Calculated properties

Task: estimate the BLYP result for CoCuSi4 [R-3m] (+1.5% biaxial strain in the (0001) plane).
Answer: volume 15.0 Å³ per atom

Task: estimate the DFT-PBEsol result for Co₂LaYSi₂ [P4mm, #99].
Answer: volume 18.1 Å³ per atom

Task: estimate the DFT-r2SCAN result for TlZn₃PAs₂ [P-6m2, #187] (+1% (0001) biaxial strain).
Answer: volume 21.9 Å³ per atom

Q: What does DFT-PBE give for Sn₄HgNi [P4/mmm, #123] (P = 6 GPa)?
A: The volume is 23.2 Å³ per atom.

Task: estimate the PET-OMAD-S (machine-learned potential) result for cubic perovskite SrNbO3 [Pm-3m].
Answer: volume 13.0 Å³ per atom
When SrNbO3 (Pnma) is measured, the volume is 13.07 Å³/atom (diffraction).

Q: What does DFT-PBE give for trirutile TiLi₂F₆?
A: The volume is 11.2 Å³ per atom.
Experimentally, TiLi2F6 (P42/mnm) has a volume of 10.64 Å³/atom (diffraction).

Task: estimate the DFT-PBEsol result for InAgPt₆ [P4/mmm, #123] (-1% (110) biaxial strain).
Answer: volume 15.5 Å³ per atom

Q: What does MACE-MPA-0 (machine-learned potential) give for NbTa₂C₃ [Pmc2₁, #26]?
A: The volume is 12.3 Å³ per atom.

Task: estimate the DFT-r2SCAN result for GaInO₃ [Pm-3m, #221].
Answer: volume 11.0 Å³ per atom
Experiment gives GaInO3 (P63/mmc) a volume of 11.42 Å³/atom (diffraction).

Task: estimate the DFT-PBE result for CdMg₃S₄ [Pm-3m, #221].
Answer: volume 18.7 Å³ per atom

Task: estimate the MACE-MPA-0 (machine-learned potential) result for WRuO₅ [P4/nmm, #129] (remark: doubtful: it relaxed to a cell whose proportions differ from the given one's by over 8%).
Answer: volume 19.2 Å³ per atom

Task: estimate the DFT-r2SCAN result for NiCu₂PtSi₄ [Pm, #6].
Answer: volume 13.5 Å³ per atom

Q: What does DFT-PBE give for SnSi5C2Ge4 [Cm] (+2.4% uniaxial strain along [100])?
A: The volume is 18.9 Å³ per atom.

Task: estimate the PET-MAD-S 1.6 (machine-learned potential) result for Ge3Si7 [Cm] (+1% biaxial strain in the (100) plane).
Answer: volume 21.2 Å³ per atom

Q: What does MACE-MPA-0 (machine-learned potential) give for In₂Ba₃O₃Se₃ [Imm2, #44]?
A: The volume is 26.2 Å³ per atom.

Q: What does DFT (LDA) give for Al₃AuHf₂ [R-3m, #166] (+2.4% (11-20) biaxial strain)?
A: The volume is 17.2 Å³ per atom.